According to DFT-PBEsol, ZnO (-0.8% biaxial strain in the (0001) plane) (remark: without LO-TO splitting) has a maximum zone-center phonon frequency (no LO-TO splitting) of 539 cm⁻¹. As measured, unstrained ZnO (P63mc) has a highest zone-centre phonon of 551.7 cm⁻¹ (single crystal, 10 K, inelastic neutron scattering).
According to rev-vdW-DF2, cubic PtPdSi (F-43m) (-3% uniaxial strain along [001]) (remark: without LO-TO splitting) has a maximum zone-center phonon frequency (no LO-TO splitting) of 327 cm⁻¹.